First-principles data

crystal; symmetry; case; functional; remark; result; measured
yttrium vanadium sulfide (YVS4); P-1; P = 2 GPa; DD-RSH-CAM; -; theoretical minimum vertical band gap 2.720 eV; -
CClF3 (chlorotrifluoromethane); Cmc21; -; HSE06+D3; -; theoretical minimum vertical band gap 8.694 eV; -
rubidium sodium bromide (RbNaBr2); R-3m; -; evGW0@r²SCAN; -; theoretical minimum vertical band gap 7.220 eV; -
K3TaSe3S; Cm; -; HSEsol; -; "theoretical minimum vertical band gap 3.589 eV; hole effective mass (harmonic mean over directions) 1.284 m0"; -
K2SCl4IBr; I4; -; Hartree-Fock; -; theoretical minimum vertical band gap 7.508 eV; -
SrCa2SSe2; Immm; -3.6% biaxial strain in (001), no Poisson relaxation; PBEsol; -; theoretical minimum vertical band gap 2.344 eV; -
Rb2HfCl4Br2; I4/mmm; -; RS-DDH; -; theoretical minimum vertical band gap 6.328 eV; -
NaLiRaSnSe4; I-4; -; r²SCAN+D3(BJ)+SOC; -; theoretical minimum vertical band gap 2.396 eV; -
SnSTe; F-43m; -; HSE06; doubtful; theoretical minimum vertical band gap 0.483 eV; -
barium strontium chloride (Ba2SrCl6); P-62m; [1-100]–[0001] shear strain: +3%; B3LYP; -; theoretical minimum vertical band gap 6.074 eV; -
Al5PAsSb3; Imm2; P = 1 GPa; PBEsol+D3; -; theoretical minimum vertical band gap 0.883 eV; -
AgIn2PS2; I-4m2; in the unit cell of AgIn2AsS2; HSE06; -; theoretical minimum vertical band gap 1.115 eV; -
KGaO2 (potassium metagallate); P-3m1; -; r2SCAN; -; theoretical minimum vertical band gap 4.307 eV; -
potassium lithium tin telluride (K2Li2SnTe4); Fmm2; -; r2SCAN; -; theoretical minimum vertical band gap 1.533 eV; -
Al5C3N; P63mc; +2% biaxial strain in (0001), no Poisson relaxation; HSE06; -; theoretical minimum vertical band gap 2.544 eV; -
strontium bismuth oxide (SrBi2O6); P-31m; P = 3 GPa; HSE06; -; theoretical minimum vertical band gap 3.005 eV; -
In2SeI4; I4/mmm; -; LDA (VWN); -; theoretical minimum vertical band gap 1.092 eV; -
rhombohedral perovskite potassium niobate; -; (10-10)-plane biaxial strain: -0.5%; vdW-DF; -; theoretical minimum vertical band gap 3.220 eV; -
La4O4TeS; Cmmm; +1.6% biaxial strain in the (100) plane; r2SCAN; -; theoretical minimum vertical band gap 2.763 eV; -
GaSb (gallium antimonide); R-3m; -; HISS; -; theoretical minimum vertical band gap 1.010 eV; GaSb (zincblende, F-43m): band gap 0.81 eV (4 K)
hafnium titanium sulfide (HfTi4S10); C2/m; (001)-plane biaxial strain: +1.6%; r²SCAN+rVV10; -; theoretical minimum vertical band gap 0.468 eV; -
β-magnesium pyrovanadate; -; uniaxial [100] strain of +0.8%; HISS; -; theoretical minimum vertical band gap 5.022 eV; -
Al5P2As3; I-4m2; +2% biaxial strain in (110), no Poisson relaxation; r2SCAN; -; theoretical minimum vertical band gap 1.920 eV; -
Cu3TaS3Te; R3m; [0001]–[1-100] shear strain: +3.38%; DD-RSH-CAM; -; theoretical minimum vertical band gap 3.520 eV; -